DFT results

| Crystal | Space group | Case | Method | V/N [A^3/atom] | experiment |
|---|---|---|---|---|---|
| LiCd2P2 | I4/mmm | - | DFT (PBE) | 22 | - |
| SrGaGeH | P3m1 | - | DFT (PBEsol) | 19 | - |
| B1 SrS | - | - | rev-vdW-DF2 | 27 | volume 27.26 Å³/atom (diffraction) |
| zinc-blende AlAs | F-43m | - | DFT (PBEsol) | 23 | volume 22.67 Å³/atom (diffraction) |
| plattnerite (PbO₂) | - | external pressure of 3 GPa | MACE-MPA-0 (machine-learned potential) | 14 | PbO2 (P42/mnm) at ambient pressure: volume 13.87 Å³/atom (diffraction) |
| Cu | - | external pressure of 3 GPa | PET-OMat-S (machine-learned potential) | 12 | Cu (Fm-3m) at ambient pressure: volume 11.49 Å³/atom (180 K, diffraction) |
| PdAuSiSb | P3m1 | - | DFT (PBEsol) | 19 | - |
| B1 LiCl | - | - | PET-OMAD-S (machine-learned potential) | 16 | volume 17.00 Å³/atom (diffraction) |
| NiPtRu₂ | P6̄m2 | - | DFT-LDA | 13 | - |
| Ir₃Ni | P4/mmm | - | DFT (r2SCAN) | 13 | - |
| scheelite-type MoCaO₄ | - | - | DFT-LDA | 12 | volume 12.99 Å³/atom (298 K, diffraction) |
| zinc-blende MgS | - | - | DFT (PBEsol) | 23 | MgS (Fm-3m): volume 17.61 Å³/atom (diffraction) |
| fluorite-type SrCl₂ | - | +3% (001) biaxial strain | PET-OMat-S (machine-learned potential) | 31 | unstrained SrCl2 (Fm-3m): volume 28.30 Å³/atom (diffraction) |
| CdCl2-type CdBr₂ | R3̄m | - | rev-vdW-DF2 | 29 | - |
| Li₂NaSb | Fm3̄m | - | PET-OMat-S (machine-learned potential) | 20 | - |
| rock-salt TiC | Fm-3m | - | GFN1-xTB (tight binding) | 10 | volume 10.13 Å³/atom (diffraction) |
| NbTiHf₂N₄ | I4̄m2 | - | DFT (PBEsol) | 11 | - |
| ScTaS₂ | P6̄m2 | - | DFT (r2SCAN) | 20 | - |
| MgO | - | -1% (111) biaxial strain | DFT (PBE) | 10 | unstrained MgO (Fm-3m): volume 9.33 Å³/atom (diffraction) |
| RuRh2Al3 | P-3m1 | - | PET-OMAD-S (machine-learned potential) | 13 | - |
| Cu₂SrAs₂ | I4/mmm | - | DFT (r2SCAN) | 19 | - |
| K₄I₃F | Pm3̄m | - | PET-OMAD-S (machine-learned potential) | 39 | - |
| ZrHfC₂ | P4/mmm | - | MACE-MPA-0 (machine-learned potential) | 13 | - |
| NbTa₂N₃ | P6̄m2 | - | PET-MAD-S 1.6 (machine-learned potential) | 11 | - |